Formula & Symmetry & System & Method & Theoretical direct band gap [eV] & experiment \\
\hline
GaAl$_{2}$As$_{3}$(11$\bar{2}$0) surface & #156 & 4.0 Å thin film & HSE06@PBE & 2.628 & - \\
ordered Ta$_{0.5}$Nb$_{0.5}$N & #44 & - & hybrid DFT (HSE06) & 1.162 & - \\
Al3NPAs & P3m1 & (11-20) surface, 7.3 Å film & HSEsol & 2.053 & - \\
6H-zinc monosulfide(10$\bar{1}$0) surface & #186 & 4.4 Å thin film & DFT-PBE & 0.747 & bulk ZnS (6H, P63mc): band gap = 3.84 eV \\
zinc monoselenide (ZnSe) & - & thin (110)-oriented layer, ~8 Å thick, outermost Se replaced by S & hybrid DFT (HSE06) & 3.074 & - \\
rhombohedral germanium(II) selenide & #160 & ultrathin sheet, 1-layer & DFT-PBE & 2.493 & GeSe (Pnma): smallest direct gap = 1.52 eV (nanostructure, 4 layers, diffuse reflectance) \\
InGaS$_{3}$(11$\bar{2}$0) surface & #161 & 9.5 Å thin film & DFT-PBE & 1.059 & bulk InGaS3 (P61): band gap = 2.73 eV (imaging spectroscopic ellipsometry) \\
ordered ZrS$_{0.5}$Se$_{1.5}$ & #8 & ultrathin sheet, 1-layer & r2SCAN+D3(BJ) & 0.964 & - \\
zinc-blende Si$_{0.5}$Ge$_{0.5}$ & #216 & - & HSE06@PBE & 2.046 & - \\
hexagonal gallium mononitride(10$\bar{1}$0) surface & - & 11.2 Å thin film & DFT-PBEsol & 1.574 & bulk GaN (P63mc): band gap = 3.39 eV (300 K) \\
B2NP & R3m & - & DFT-PBEsol & 1.328 & - \\
scandium orthoaluminate (ScAlO$_{3}$) & #161 & (11$\bar{2}$0)-oriented surface, 10.2 Å thin film & DFT-PBE & 3.913 & - \\